Compound	Space group	Method	Remark	Result	experiment
CuAlCl₂Br₂	Cm	PBE+D3(BJ)	-	calculated smallest direct gap 1.590 eV	CuAlCl2Br2 (alloy, P-42c): optical gap 4.39 eV (diffuse reflectance onset)
Ba5V2BiO10	Cm	r²SCAN	-	largest spin moment on one atom 1.700 μB	-
RuCo₃GeSi₃	R3	r²SCAN	doubtful: it includes the strain energy of another functional's geometry	energy of formation -0.4 eV/atom	-
Zr₂Cr₃Ru	P6₃/mmc	GGA-PBE	-	energy of formation -0.2 eV/atom	-